DFT results

[PET-OMAD-S (machine-learned potential)] GeAl (Cmmm): atomic volume = 17.5 Å³ per atom
[CHGNet 0.3.0 (machine-learned potential)] AlGaIn₂As₄ (Pmm2), biaxially strained by +1.2% in the (010) plane: atomic volume = 26.7 Å³ per atom
[MACE-MPA-0 (machine-learned potential)] SnGe₂SiO₈ (P2/m): VRH shear modulus G = 124.4 GPa, aggregate Young's modulus Y (VRH) = 312.1 GPa, isotropic Poisson ratio (VRH) = 0.255, isotropic aggregate V_P = 8.059 km s⁻¹, v_t (polycrystal) = 4.623 km s⁻¹, elastic-constant Debye temperature T_D = 710.0 K
[vdW-DF-cx] Na2NiO2 (Cmc21): atomic volume = 12.0 Å³ per atom; vs experimental value: volume = 11.84 Å³/atom (diffraction)
[DFT (r2SCAN)] NbZrGe₂Si₂ (C2): near-Fermi-level density of states (DOS, window half-width ≈ 0.2 eV) = 0.234 states/eV per atom
[TPSS] PtVS₄ (P2/m), under an applied pressure of 6 GPa: theoretical E_g = 0.00 eV
[DFT-PBE] TaBiSr₂O₆ (I4/m): directional harmonic mean hole mass ⟨1/m_h*⟩⁻¹ = 0.453 m₀
[HSE06@PBE] Al₂PAs (R3m): theoretical min. direct gap = 2.904 eV
[DFT-PBEsol] MnBr2, sheet, +0.5% biaxial strain in its plane: electron affinity χ = 4.46 eV
[PBE+U] CoNdBa₃O₆ (R-3c): atomic volume = 16.4 Å³ per atom
[DFT-PBEsol] barium antimonate (BaSb₂O₆) (P-31m): crystallographic density D_x = 5.538 g/cm3, average nearest-neighbor distance = 2.087 Å, a-axis length = 5.340 Å, unit-cell edge length c = 5.790 Å, mean bond length between the Ba site and its 6 nearest neighbours = 2.708 Å; vs experimental value: a = 5.3, c = 5.75 Å (PbSb2O6 type)
[LAK] HfZrCN (R3m): near-Fermi-level density of states (DOS, window half-width ≈ 0.2 eV) = 0.216 states/eV per atom, average Fermi velocity = 9.231 10⁵ m/s
[SevenNet-0 (machine-learned potential)] Sn₂Cu₃Ag₃ (Pm), shear strain of +3% between the [010] and [100] directions: E_strained − E_unstrained = 0.689 meV/atom, shear stress σ_s = 0.436 GPa
[GFN1-xTB (tight binding)] C2GeSi (C2/m): atomic volume = 12.5 Å³ per atom
[DFT-PBE] Cs (Fm-3m): near-Fermi-level density of states (DOS, window half-width ≈ 0.2 eV) = 0.848 states/eV per atom, average Fermi velocity = 7.080 10⁵ m/s, VRH shear modulus G = 2.20 GPa, aggregate Young's modulus Y (VRH) = 5.90 GPa, C11 = 7.12 GPa, C12 = 5.53 GPa; vs experimental value: Cs (Im-3m): Young's modulus = 1.75 GPa (298 K); Cs (bcc, Im-3m): shear modulus = 0.65 GPa (298 K)
[DFT-PBE] NbWO4 (Cmmm): E_f = -2.19 eV atom⁻¹
[DFT-PBEsol] zinc tin arsenide (ZnSnAs₂) (P-4m2) (remark: doubtful: it includes the strain energy of another functional's geometry): E_f = -0.14 eV atom⁻¹; vs experimental value: ZnSnAs2 (I-42d): formation enthalpy = -58.6 kJ/mol
[GFN1-xTB (tight binding)] zinc-blende gallium arsenide (F-43m), biaxially strained by -0.75% in the (110) plane: E_strained − E_unstrained = 0.917 meV/atom, ⟨σ_∥⟩ (tension positive) = -0.817 GPa
[MACE-MPA-0 (machine-learned potential)] h-yttrium orthoferrite (P6₃/mmc), under biaxial strain of +4.5% in the (0001) plane, other dimensions fixed (remark: not the ground state): E_strained − E_unstrained = 50.85 meV/atom, ⟨σ_∥⟩ (tension positive) = 12.59 GPa
[PBE+D3(BJ)] SnSiO₄ (P2): theoretical E_g = 2.10 eV
[DFT-PBEsol] SnZnCdO₄ (Pmma), uniaxial strain ε = +1.5% along [001]: theoretical E_g = 0.40 eV
[SevenNet-l3i5 (machine-learned potential)] Ti₂HfN₃ (P2₁/m): bulk modulus B_0 = 267 GPa
[MACE-MPA-0 (machine-learned potential)] S₂MoO₉ (P-3m1): lowest zone-center optical phonon frequency (negative if imaginary) = -521.0 cm^-1
[DFT-PBEsol] PtKS₆I (P-31c): atomic volume = 26.9 Å³ per atom
[HSE06@PBE] lead(II) oxide (PbO) (Pmn2₁), biaxially strained by +0.75% in the (010) plane: theoretical E_g = 2.61 eV; vs experimental value: unstrained PbO (tetragonal, P4/nmm): band gap = 1.9 eV (indirect)
[DFT-PBE] Al₂Ga₅N₇ (R-3m): directional harmonic mean hole mass ⟨1/m_h*⟩⁻¹ = 0.738 m₀
[DFT (r2SCAN)] Cr₂GaCuSe₆ (R3): total magnetic moment per atom = 0.44 μ_B/atom
[HSE06@PBE] AgLiTaNbO6 (R3), on the lattice of NaLiTaNbO6: theoretical min. direct gap = 3.990 eV
[SCAN] La2FeAlO6 (P4/mmm) (remark: doubtful): total magnetic moment per atom = 0.25 μ_B/atom
[PET-OMat-S (machine-learned potential)] Cu₄NH (P-43m), biaxially strained by -2.4% in the (001) plane: E_strained − E_unstrained = 0.865 meV/atom, ⟨σ_∥⟩ (tension positive) = -0.711 GPa
[MACE-MPA-0 (machine-learned potential)] TaZrN2 (P3m1) (remark: doubtful: it relaxed to a cell whose proportions differ from the given one's by over 8%): atomic volume = 13.7 Å³ per atom
[DFT-PBEsol] Cu₃AsSe₂S₂ (Cmm2): near-Fermi-level density of states (DOS, window half-width ≈ 0.2 eV) = 0.261 states/eV per atom